Simulation summary

LaSCl [Pnma]
functional: evGW0@r²SCAN
calculated direct band gap: 3.545 eV

chalcopyrite ZnGeP2 [I-42d]
functional: HSE06
calculated direct band gap: 2.065 eV
measured: smallest direct gap 2.39 eV (300 K, reflectance spectra)

HfO2 [Pca21], at 10 GPa
functional: r2SCAN
calculated direct band gap: 5.230 eV
measured: HfO2 (phase not stated) at ambient pressure: smallest direct gap 5.9 eV

1T-SnSe2 [P-3m1], -1% uniaxial strain along [0001]
functional: HSE06+D3(BJ)
calculated direct band gap: 1.832 eV
measured: unstrained SnSe2 (CdI2 type, P-3m1): smallest direct gap 1.97 eV (single crystal, 77 K, allowed direct transitions, optical absorption edge)

wolframite-type InVO4 [P2/c], +1.5% biaxial strain in the (100) plane, other dimensions held
functional: r²SCAN+SOC
calculated direct band gap: 1.910 eV

WMo3SSe7 [P3m1]
functional: rev-vdW-DF2
calculated direct band gap: 0.855 eV

In₃Ga₃SbAs₅ [Pmm2, orthorhombic]
functional: HISS+SOC
calculated direct band gap: 0.660 eV
hole effective mass m_h* harmonically averaged over directions: 0.101 m₀

YPSe₄ [P1̄, triclinic], external pressure of 1 GPa
functional: r²SCAN+D3(BJ)
calculated direct band gap: 1.442 eV

Sr₂SiS₄ [P2₁/m, monoclinic]
functional: DSH
calculated direct band gap: 5.050 eV
measured: optical gap 4.35 eV (roughly, the onset of absorption, at an unstated temperature, by diffuse reflectance, on a powder)

Mg₇S₃Te₄ [Imm2, orthorhombic]
functional: r2SCAN
calculated direct band gap: 2.328 eV

8H-SiC [P63mc], +3% uniaxial strain along [1-100], other dimensions held
functional: r²SCAN0
calculated direct band gap: 4.727 eV
measured: unstrained SiC (cubic, F-43m): smallest direct gap 6.0 eV (300 K)

ScVO₄ [P2/c, monoclinic]
functional: PBEsol
calculated direct band gap: 2.031 eV
measured: ScVO4 (I41/amd): optical gap 3.49 eV (77 K, lowest band of the luminescence excitation spectrum)